Simulation summary

Ag2KSbS4 (space group I-42m, #121) | HSE06 | computed Eg 1.73 eV
InSmBa2Se5 (space group Cmc2_1, #36), r2SCAN+rVV10 optimized structure | an optimally tuned hybrid (remark: 4f levels left out) | computed Eg 2.54 eV
OsTe2 (space group Pa-3, #205) | HSE06, corrected for spin-orbit coupling | computed Eg 0.42 eV
Hg3Cs2I8 (space group Cm, #8), r2SCAN+rVV10 optimized structure | HSE06 with spin-orbit coupling | computed Eg 2.31 eV
Ru2VSi (space group Fm-3m) | rVV10 | computed Eg 0.00 eV
rocksalt BaSe | r2SCANh | computed Eg 2.92 eV; vs measured: band gap 3.6 eV
anatase TiO2 (space group I41/amd) | PBE0 | computed Eg 4.45 eV; vs measured: band gap 3.25 eV (anatase)
CdEuGeSe4 (space group Ama2, #40), r2SCAN+rVV10 optimized structure | r2SCANh | computed Eg 0.92 eV; vs measured: band gap 2.25 eV (orthorhombic)